MnRhP (P-62m): theory against experiment

### Lattice constant c
| source | value | notes |
|---|---|---|
| expt. | 3.585 Å | X-ray diffraction |
| r2SCAN meta-GGA | 3.582 Å | calculated |

### Net moment
| source | value | notes |
|---|---|---|
| expt. | 1 μB | saturation moment per atom, Fe2P type |
| expt. | 1.067 μB | saturation moment per atom, single crystal, 2 K, SQUID magnetometry |
| rMS-RPBEl | 1.067 μB/atom | calculated |
| optB88-vdW | 1.028 μB/atom | calculated |
| DFT-LDA | 1.028 μB/atom | calculated |
| HSE06 hybrid DFT | 1.347 μB/atom | calculated |
| DFT (PBEsol) | 1.02 μB/atom | calculated |
| HSE12s | 1.508 μB/atom | calculated |
| r2SCAN meta-GGA | 0 μB/atom | calculated |
| DFT (PBE) | 1.037 μB/atom | calculated |

### Lattice constant a
| source | value | notes |
|---|---|---|
| expt. | 6.223 Å | X-ray diffraction |
| r2SCAN meta-GGA | 6.224 Å | calculated |

### Bulk modulus
| source | value | notes |
|---|---|---|
| expt. | 213.5 GPa | high-pressure X-ray diffraction |
| SevenNet-l3i5 (machine-learned potential) | 196.7 GPa | calculated |
| r2SCAN meta-GGA | 169 GPa | calculated |
| DFT (PBEsol) | 209.3 GPa | calculated |